Simulation summary

| Formula | Symmetry | System | Method | Remark | Result | observed |
|---|---|---|---|---|---|---|
| Bi₂FeSrO₆ | R3 | - | DFT (PBEsol) | - | total magnetic moment per atom 0.4 Bohr magnetons per atom | - |
| C9H5N | P-1 | at 1 GPa | r2SCAN+D3(BJ) | - | unit-cell edge length a 3.630 Å; unit-cell parameter b 8.559 Å; c-axis length 10.09 Å; calculated density 1.407 g/cm³; mean nearest-neighbour distance 1.147 Å; minimum first-shell coordination distance d_min of C 1.080 Å | - |
| wurtzstannite copper zinc tin sulfide | - | - | DFT (PBEsol) | - | ΔH_f -0.5 eV per atom | Cu2ZnSnS4 (I-4): formation enthalpy -467.6 kJ/mol |
| CrTa₂Te₆ | C2/m | - | optB86b-vdW | - | total magnetic moment per atom 0.3 Bohr magnetons per atom | - |
| HfZrMoSe6 | R3 | - | HSE06+D3(BJ) | doubtful: it includes the strain energy of another functional's geometry | ΔH_f -1.1 eV per atom | - |
| ferruccite (sodium fluoborate) | - | - | DFT (r2SCAN) | - | volume 11 A^3/atom | volume 12.11 Å³/atom (diffraction) |
| AlPtMnNb | F-43m | - | r2SCAN+rVV10 | - | total magnetic moment per atom 0.7 Bohr magnetons per atom | - |
| V₂MgO₂F₈ | C2/m | under 1 GPa pressure | rev-vdW-DF2 | - | unit-cell edge length a 8.434 Å; unit-cell parameter b 6.427 Å; c-axis length 7.332 Å; calculated density 2.897 g/cm³; mean nearest-neighbour distance 1.768 Å | - |
| Na5HF4 | C2/m | +1% biaxial strain in the (010) plane, other dimensions held | HSE06+BSE | - | exciton binding energy (lowest direct state) 1.888 eV; E_opt (first bright exciton) 4.667 eV; refractive index at 589 nm including excitonic effects 1.526 | - |
| NbTaGe | P-62m | - | MS-B86bl | - | DOS near E_F (about ±0.2 eV) 0.905 states/eV per atom | - |
| CuRu₃Ti₄ | Fmmm | - | PET-OMAD-S (machine-learned potential) | - | volume 14 A^3/atom | - |
| PtRh₂Mo | Pmm2 | under uniaxial strain of +0.75% in the [010] direction | DFT (PBEsol) | - | volume 14 A^3/atom | - |
| NiLa₄O₈ | Cmmm | - | hybrid DFT (HSE06) | doubtful | average electron effective mass 1.75 mₑ | - |
| CuF₃ (copper trifluoride) | C2/m | +1.5% shear deformation between [010] and [001] | DFT-LDA | doubtful: a missing or small moment may come from starting with too little spin, or none | largest single-site spin moment (m_max) 0.000 Bohr magnetons | - |
| Ga₅CoFe₄ | P4/mmm | - | PET-OMat-S (machine-learned potential) | - | volume 12 A^3/atom | - |
| CsKMoBr6 | F-43m | - | PET-OMat-S (machine-learned potential) | without LO-TO splitting | highest phonon wavenumber at q = 0 (without LO–TO splitting) 223 1/cm | - |